Computed values

1. L10 NiPt [P4/mmm], +2.4% biaxial strain in the (100) plane, other dimensions held: DFT (PBEsol) density of states within about 0.2 eV of the Fermi level 1.558 states/eV per atom, mean Fermi velocity 3.067 10⁵ m/s, spin polarisation near the Fermi level -53.26 %, largest spin moment on one atom 0.734 μB, energy relative to the unstrained cell 24.33 meV/atom, mean in-plane stress, positive in tension 11.81 GPa [observed: unstrained Ni0.5Pt0.5 (alloy, Fm-3m): ordered moment 0.28 μB (for Ni, magnetic diffuse neutron scattering)]
2. Ta$_5$W$_2$ [R$\bar{3}$m]: WC density of states within about 0.2 eV of the Fermi level 0.971 states/eV per atom
3. NbRe2S2Se4 [P3m1]: r2SCAN+rVV10 density of states within about 0.2 eV of the Fermi level 0.816 states/eV per atom
4. In3AlN2As2 [Cm]: optB88-vdW density of states within about 0.2 eV of the Fermi level 0.135 states/eV per atom
5. Co$_7$Au$_2$ [P$\bar{3}$1m], on the lattice of Pd7Au2: hybrid DFT (HSE06) density of states within about 0.2 eV of the Fermi level 0.238 states/eV per atom, spin polarisation near the Fermi level -7.42 %, largest spin moment on one atom 2.392 μB
6. GdRuGe$_2$ [P2$_1$/m]: MS-B86bl density of states within about 0.2 eV of the Fermi level 0.355 states/eV per atom, spin polarisation near the Fermi level -7.33 %, largest spin moment on one atom 6.879 μB
7. TaMnAl2 [P4/mmm], on the lattice of VMnAl2: PBEsol+SOC density of states within about 0.2 eV of the Fermi level 0.539 states/eV per atom, largest spin moment on one atom 2.007 μB, largest orbital moment on one atom, in size 0.039 μB
8. AgInSn [C2/m], +1% uniaxial strain along [001]: mBEEF density of states within about 0.2 eV of the Fermi level 0.445 states/eV per atom
9. Mn$_3$CoPtNi$_5$ [Pm]: DFT (PBEsol) density of states within about 0.2 eV of the Fermi level 1.129 states/eV per atom, spin polarisation near the Fermi level 1.32 %, largest spin moment on one atom 3.105 μB
10. ordered PbMg$_{0.5}$Zn$_{0.5}$S$_2$ [Pmmm]: hybrid DFT (HSE06) density of states within about 0.2 eV of the Fermi level 0.069 states/eV per atom
11. TlCuO$_2$ [P6$_3$/mmc], +3% biaxial strain in the (0001) plane, other dimensions held: DFT (PBEsol) (remark: doubtful: the average over energy may be far from the value at the Fermi level itself, and can even change the other way) density of states within about 0.2 eV of the Fermi level 0.751 states/eV per atom
12. CrAuPd$_6$ [P4/mmm]: AM05 (remark: not the ground state) density of states within about 0.2 eV of the Fermi level 1.450 states/eV per atom, spin polarisation near the Fermi level 40.27 %, largest spin moment on one atom 2.598 μB
13. Sc$_3$CoPt$_2$ [P4/mmm]: TPSS density of states within about 0.2 eV of the Fermi level 0.510 states/eV per atom, spin polarisation near the Fermi level 5.61 %, largest spin moment on one atom 1.123 μB
14. HfMgTi$_2$As$_2$ [I4mm]: revTPSS (remark: doubtful: the average over energy may be far from the value at the Fermi level itself, and can even change the other way) density of states within about 0.2 eV of the Fermi level 0.927 states/eV per atom
15. Ta$_2$Cr$_3$C$_2$N$_3$ [P3m1], -2.25% biaxial strain in the (0001) plane, other dimensions held: SCAN+rVV10 density of states within about 0.2 eV of the Fermi level 0.214 states/eV per atom, energy relative to the unstrained cell 26.18 meV/atom, mean in-plane stress, positive in tension -20.72 GPa
16. Hf$_2$Zn$_3$Al$_3$ [Pmmm]: DFT (PBEsol) density of states within about 0.2 eV of the Fermi level 0.271 states/eV per atom